Formula; Symmetry; System; Theory; Remark; Result; experimental value
hexagonal palladium copper phosphide (PdCuP); #189; -; DFT (r2SCAN); -; "length of lattice vector a 6.091 Å; c lattice constant 3.795 Å"; -
cubic Mg₂Si (magnesium silicide); #225; (110) slab, 9.0 Å film; DFT (r2SCAN); -; "average nearest-neighbour interatomic distance 2.690 Å; separation of the film's two opposite outermost atomic planes 6.696 Å; closest atom–atom distance 2.667 Å"; -
TaC (tantalum monocarbide); -; (001) surface slab, about 11 Å thick, with Ti for the outermost Ta; DFT (PBE); -; work function Φ 3.92 eV; -
tetragonal BiCuOTe; #129; -; DFT (PBE); -; DOS near EF (about ±0.4 eV) 0.140 states/eV per atom; -
rutile vanadium dioxide; -; Sb incorporated on the vanadium sublattice (Sb(V)), 1 in 8; DFT (PBEsol); -; "DOS near EF (about ±0.4 eV) 0.473 states/eV per atom; degree of spin polarisation around EF 74.56 %; total magnetization of the cell 7.966 μB; maximum local spin moment 0.955 μB"; -
rhombohedral silver chromium telluride (AgCrTe₂); #160; (112̄0) slab, 4.1 Å film; DFT (LDA); -; net magnetic moment μ 0.75 μB/atom; -
InGa2Al2N5; R3m; neutral Ga vacancy (site 2 of 2), 30-atom cell; DFT (PBEsol); -; "mean outward displacement of first-shell atoms from the defect site 0.229 Å; largest displacement magnitude among host-lattice atoms 0.245 Å"; -
rhombohedral ordered Ge₀.₁₂₅Si₀.₈₇₅; #160; neutral interstitial H atom (Hᵢ), under +1% of biaxial strain in the (0001) plane ({111} on the underlying cubic axes), 32-atom cell; DFT (LDA); -; largest displacement magnitude among host-lattice atoms 0.506 Å; -
Ti2TaWN4; P3m1; -; revPBE+U; -; DOS near EF (about ±0.4 eV) 0.399 states/eV per atom; -
orthorhombic cadmium mercury zinc telluride (CdHgZnTe₃); #44; (100) slab, 6.7 Å film; DFT (r2SCAN); -; IP 5.27 eV; -
Si4Ge3Sn; Cm; neutral Ge-on-Sn antisite, 32-atom cell, from the pure elements; PET-OMat-S (machine-learned potential); -; ΔEf -0.37 eV; -
orthorhombic vanadium tantalum oxide (VTaO₄); #65; (010) slab, 10.1 Å film; DFT (PBE); -; work function Φ 4.88 eV; -
cubic InSb (indium(III) antimonide); #205; (001) slab, 11.9 Å film; DFT (PBEsol); -; E_vac − E_CBM 4.25 eV; InSb (F-43m): electron affinity = 4.59 eV
trigonal Pd₂Si (palladium silicide); #157; neutral vacancy on the Si sublattice (VSi) (site 2 of 2), 27-atom cell; DFT (PBEsol); -; DOS near EF (about ±0.4 eV) 0.348 states/eV per atom; -
Hf3ZrO8; I-42m; neutral Hf interstitial, 24-atom cell, from the pure elements; DFT (PBEsol); doubtful; ΔEf 3.40 eV; -
trigonal AlGa₂BAs₄; #156; -; PET-MAD-S 1.6 (machine-learned potential); -; ΔHf -0.24 eV atom⁻¹; -
β-diniobium nitride; #162; -; DFT (PBE); -; DOS near EF (about ±0.4 eV) 0.436 states/eV per atom; -
orthorhombic hafnium zirconium niobium oxide (Hf₂ZrNbO₈); #38; neutral vacancy on the O sublattice (VO) (site 4 of 6), 24-atom cell; DFT (PBEsol); doubtful; DOS near EF (about ±0.4 eV) 0.229 states/eV per atom; -
tetragonal Ni-Ag-Zn compound Ni₄AgZn₅; #123; -; DFT (r2SCAN); -; DOS near EF (about ±0.4 eV) 0.352 states/eV per atom; -
orthorhombic palladium monosilicide; -; (010) slab, 5.2 Å film; PET-OMAD-S (machine-learned potential); -; specific surface energy 1.49 J m-2; -
cubic Ni-Mg compound NiMg; #221; (110) slab, 12.8 Å film; DFT (PBEsol); -; work function Φ 3.97 eV; -
tetragonal magnesium copper tin telluride (MgCu₂SnTe₄); #82; neutral Mg-on-Sn antisite defect (MgSn), 32-atom cell; RPBE; -; "calculated maximum bandgap in the neighbourhood of the Fermi energy 0.432 eV; calculated energy gap between occupied and unoccupied states 0.000 eV"; -
wurtzite GaAs; P63mc; neutral Ga vacancy, 36-atom cell, As-rich; MACE-MPA-0 (machine-learned potential); -; ΔEf 1.66 eV; -
A15 trichromium silicide; -; Nb incorporated on the Cr sublattice (NbCr), 16.7% Nb; LDA (VWN); -; DOS near EF (about ±0.4 eV) 0.658 states/eV per atom; -